DFT results

Compound & Space group & Case & Functional & Theoretical band gap [eV] & lab value \\
\hline
RbAuS & Cmcm & - & HSEsol & 2.76 & - \\
antifluorite Ca₂Si & - & - & HSE06 & 1.01 & Ca2Si (Pnma): band gap = 0.9 eV (298 K) \\
Hf₃Ta₂O₁₁ & P2₁/c & - & HSE06 & 4.96 & - \\
Sn₅Ge₂As₂Te₁₀ & R3̄m & - & r2SCAN+rVV10 & 0.00 & - \\
RbInH₂ & Pnma & - & HSE06 & 1.77 & - \\
Ca5Y4Te11 & R-3m & - & HSE06 & 1.77 & - \\
PbZn2O4 & Fd-3m & - & r2SCAN & 0.00 & - \\
SO₃ & Cc & - & HSE06 & 7.16 & - \\
RbLuAlF₇ & Cmcm & - & HSE06 & 8.60 & - \\
Cu3VO4 & I-42m & - & r2SCAN+rVV10 & 0.40 & optical gap = 1.17 eV (roughly, at an unstated temperature, by diffuse reflectance, on a powder) \\
Sr₂BN₂(N₃) & R3̄m & - & DD-RSH-CAM with spin-orbit coupling & 4.84 & - \\
Sn₃Se₄ & Cmc2₁ & - & PBE & 0.15 & - \\
LuAlO₃ & Cmcm & - & HSE06 & 5.05 & - \\
BaFe₂Se₄ & I4/m & - & r2SCAN & 1.10 & - \\
BaAu2Se2 & P41212 & - & HSE06 & 2.05 & - \\
AsTeCl & P63mc & - & HSE06 & 1.66 & - \\
LiFeIn₄O₈ & F4̄3m & - & r2SCAN+U & 2.28 & - \\
MgCd(N3)4 & I-4 & - & DD-r2SCANH with spin-orbit coupling & 9.34 & - \\
Cs₂Se₃ & Cmc2₁ & - & HSE06 & 1.65 & - \\
AgO & P21/c & - & PBE & 0.12 & band gap = 1.0 eV (lower end of a quoted experimental range) \\
Ba₂IrVS₆ & P3̄m1 & - & HSE06 & 0.68 & - \\
MgInBr₃ & C2/m & non-spin-polarized & r2SCAN+U+rVV10 & 3.28 & - \\
Cs₂NiSe₄ & C2/m & - & r2SCAN+rVV10 & 0.73 & - \\
Li₄MgF₆ & C2 & - & HSE06 & 10.60 & - \\
Li2Nb2CN2 & P63mc & - & r2SCAN & 0.00 & - \\
NaCaBi & Pnma & - & HSE06 & 0.82 & - \\
MoReO₆ & Fm3̄m & - & PBE & 0.00 & - \\
Cs₃TaSe₄ & I4̄3m & - & HSEsol & 3.06 & - \\
Fe₂CrF₇ & C2/m & - & r2SCAN+U & 1.30 & - \\
KPbBi & P6₃mc & - & HSE06 & 0.38 & - \\
ordered In₀.₂Ga₀.₄Al₀.₄Sb & C2 & - & HSE06 & 1.23 & - \\
TiNb2Br6 & P1 & - & HSE06 & 1.31 & - \\